In the lab, unstrained LiBO2 (P21/c) shows an optical gap of 7.56 eV (vacuum-UV transmission cutoff). DFT-PBEsol gives LiBO2 in P2_1/c, #14 (-0.75% uniaxial strain along [001]) a calculated E_gap of 5.57 eV.

PBE0 predicts that LiLaV2O7 in I-4m2 has a calculated E_gap of 2.29 eV.

In experiments on unstrained BN (zincblende, F-43m), the band gap is 6.4 eV (300 K, indirect). DFT (r2SCAN) predicts that zinc-blende BN (+2.4% uniaxial strain along [110]) has a calculated E_gap of 4.64 eV.

hybrid DFT (HSE06) predicts that ScGaN2 in P3m1, #156 has a calculated E_gap of 3.48 eV.